First-principles data

DFT (r2SCAN) gives Y2Pt7Al12 (P-6) a bulk modulus of 141 GPa.
DFT (r2SCAN) predicts that the barium yttrium copper sulfide BaYCuS$_3$ (Cmcm) has a density of 4.61 g/cm³, an energy above competing phases of -59 meV/atom and a cohesive energy of 5.14 eV/atom.
DFT (r2SCAN) predicts that HfZr3O8 (I-42m) has an electronic permittivity of 4.99, a lowest optical vibration at Γ of 73 cm⁻¹ and a highest vibration at Γ, with the longitudinal shift of 740 cm⁻¹.
DFT (r2SCAN) gives the (10-10) face of scandium hafnium antimonide Sc$_3$Hf$_2$Sb$_3$ (P6$_3$/mcm) an adsorption energy of F by r2SCAN of -2.879 eV.
r²SCAN+rVV10 predicts that bcc V has an energy of formation of 0.00 eV/atom.
DFT (r2SCAN) gives the wurtz-stannite Cu$_2$CdSiSe$_4$ (010) surface an ionization energy of 5.08 eV.
DFT (PBEsol) gives the (023) surface of Zr4AlN2 (Cmcm) a surface energy of 1.98 J/m2.
RPBE predicts that Sr$_3$Hg$_3$Sn$_2$ intermetallic (Cmcm) (compare: mixture) has a band gap in RPBE of 0.00 eV.
hybrid DFT (HSE06) gives Sr$_{12}$Lu$_{23}$SbO$_{48}$ (Cm) a theoretical band gap of 3.25 eV.
DFT (r2SCAN) gives V6AuAl (Pm-3) a volume of 14.3 Å³/atom.
r²SCAN+rVV10 gives the (30-34) face of Ca$_{10}$Pb$_3$Bi$_3$ intermetallic (P-62m) a surface energy of 0.77 J/m2.
RPBE predicts that the (112) face of ZrCuZn$_5$ intermetallic (P4/mmm) (remark: on (112), C next to Zr, O to Zn and Zr) has a barrier to splitting gaseous CO2 in RPBE of 0.074 eV, a barrier to splitting adsorbed CO2 in RPBE of 0.50 eV, a transition-state energy for splitting CO2 in RPBE of 0.07 eV and an energy of CO2's fragments side by side in RPBE of -0.92 eV.
DFT (r2SCAN) predicts that the lanthanum magnesium ruthenium oxide La$_2$MgRuO$_6$ (R-3) has a density of 6.77 g/cm³, an energy above competing phases of 7 meV/atom and a cohesive energy of 6.16 eV/atom.
hybrid DFT (HSE06) gives the lanthanum gadolinium copper oxide LaGd$_{15}$Cu$_{16}$O$_{48}$ (R32) a volume of 10.9 Å³/atom.
DFT (r2SCAN) predicts that CuTaO3 (C2/m) has a shear modulus of 32 GPa and a Young's modulus of 81 GPa.
DFT (r2SCAN) predicts that the (11-24) face of CaSmGa intermetallic (P6$_3$/mmc) (remark: on (11−24), N next to Ca and Sm, H to Ga and Sm) has an energy of NH3's fragments side by side in r2SCAN of -2.14 eV.
r²SCAN+rVV10 predicts that Cs$_4$TlBi$_3$ intermetallic (Pmm2) has an energy of formation of -0.46 eV/atom.
r²SCAN+rVV10 gives Cs$_2$Ga$_3$(As$_3$O$_{10}$)(AsO$_4$)$_2$ (C2/c) an energy of formation of -1.72 eV/atom.
r²SCAN+rVV10 gives La$_3$SbO (Pm-3m) an energy of formation of -1.80 eV/atom.
DFT (r2SCAN) gives the (0001) face of indium bismuth telluride In$_2$BiTe (P-3m1) a surface energy of 0.04 J/m2.
DFT (r2SCAN) predicts that HfTa2GeC2 (P63/mmc) has an energy of formation of -0.72 eV/atom.
r²SCAN+U predicts that NiSc$_7$Cr$_8$Te$_8$O$_{48}$ (P-1) has a density of 5.34 g/cm³, an energy above competing phases of 31 meV/atom and a states at Fermi level of 0.20 per eV per atom.
DFT (r2SCAN) gives La3Au4Al4 (Immm) a volume of 21.8 Å³/atom.
r²SCAN, harmonic predicts that the cobalt manganese nitride CoMnN$_2$ (R3m) has a lowest optical phonon at Γ (negative if imaginary) by r2SCAN of 153 cm⁻¹, a highest phonon at Γ without the LO shift by r2SCAN of 638 cm⁻¹, a lowest phonon among the waves that double the cell (negative if imaginary) by r2SCAN of 88 cm⁻¹, a most imaginary phonon (negative, or 0 if there is none) by r2SCAN of 0 cm⁻¹, a top of the phonon spectrum by r2SCAN of 684 cm⁻¹ and a mean phonon frequency by r2SCAN of 360 cm⁻¹.
hybrid DFT (HSE06) gives SrNb2O6 (Fm-3m) a theoretical least direct gap of 2.83 eV and a theoretical band gap with spin-orbit coupling of 2.79 eV. Experiment gives SrNb2O6 (P21/c) a band gap of 4.18 eV (powder, UV-vis diffuse reflectance absorption edge).
derived from HSE06, and from the study of self-trapping (r²SCAN+rVV10, with the carrier's self-interaction removed), with any spin-orbit correction gives K2S2 (P-62m) a theoretical band gap, with any spin-orbit shift, less the depth of the self-trapped hole's level of 1.68 eV.
DFT (r2SCAN) gives the point defect O$_{\mathrm{i}}$ in Sc$_2$CuGa$_8$ intermetallic (P4/mmm) a binding energy of one added O atom of 2.14 eV, a volume that one added O atom takes up of 11.8 Å³ and a change of the cell's net moment with one O atom added of 0.00 μB.
DFT (r2SCAN) gives the cerium gold oxide Ce$_2$AuO$_2$ (I4/mmm) a volume of 20.2 Å³/atom.
DFT (r2SCAN) gives the titanium gallium germanide TiGaGe (Cmcm) a shear modulus of 78 GPa and a Young's modulus of 192 GPa.
r²SCAN+rVV10 predicts that cubic As$_4$O$_6$ has a bulk modulus of 15 GPa. In experiments on it, the bulk modulus is 10.78 GPa (high-pressure XRD).
an optimally tuned hybrid (PBE-based) predicts that the calcium copper sulfide CaCu$_2$S$_2$ (P-3m1) has a tuned share of exact exchange at short range of 25.6 % and a spread of the Wannier function that it's tuned on of 2.47 Å².
DFT (r2SCAN) gives the (111) surface of antiperovskite Ni3CdC (Pm-3m) (no spin) a surface energy of 1.80 J/m2.